compound & symmetry & functional & remark & V/N [Å3/atom] & experiment \\
\hline
rock-salt GaTe & Fm-3m & r2SCAN & - & 25 & GaTe (C2/m): volume 29.94 Å³/atom (diffraction) \\
ordered V2Al0.25Ga0.75 & Immm & PET-MAD-S 1.6 (machine-learned potential) & - & 14 & - \\
Cs2NH5 & Cm & PBEsol & - & 19 & - \\
Mg2AgPd3Zn2 & Fmmm & r2SCAN & doubtful: it relaxed to a cell whose proportions differ from the given one's by over 8% & 15 & - \\
Ba2Ca2Cd2AsPBi2 & Cm & SevenNet-0 (machine-learned potential) & - & 32 & - \\
LaZn4Ga2 & P2/m & HSE06 & - & 18 & - \\
Ca3SiO & Pm-3m & PBEsol & - & 20 & Ca3SiO (Pnma): volume 20.98 Å³/atom (diffraction) \\
AlSbO4 & C2/m & r2SCAN & - & 12 & - \\
Zn2HgS3 & Cmc21 & HSE06 & - & 22 & - \\
Ti5RhCo4 & P4/mmm & SevenNet-l3i5 (machine-learned potential) & - & 14 & - \\
C2A (Ca2Al2O5) & Ima2 & MACE-MPA-0+D3(BJ) (machine-learned potential) & - & 11 & - \\
InAu & Pm-3m & r2SCAN & - & 21 & - \\